Calculated properties

HSE06 predicts that orthorhombic ordered Mg<sub>0.75</sub>Hg<sub>0.25</sub>O (No. 25) (remark: doubtful) has a theoretical VBM–CBM gap of 0.8 eV.

In experiments on CuAlO2 (R-3m), the volume is 10.04 Å³/atom (diffraction). LDA gives delafossite copper aluminum oxide (No. 166) a mean atomic volume of 10 Å^3/atom.